First-principles data

Calculations on SnSi2O6 (C2) (+2.4% biaxial strain in the (010) plane) with HSEsol yield a calculated energy gap of 4.91 eV.
Calculations on PbLaAlO4 (I4mm) with HSE06@PBE yield a calculated energy gap of 3.35 eV.
Calculations on MgZnO2 (P3m1) with LDA yield a calculated energy gap of 1.97 eV. As measured, Mg0.5Zn0.5O (alloy) has a band gap of 4.5 eV (film).
Calculations on B1 lead monotelluride with GW (G₀W₀@PBE) yield a calculated energy gap of 1.07 eV. Experimentally, PbTe (Fm-3m) has a band gap of 0.19 eV (rock salt, 4 K, earlier experiment).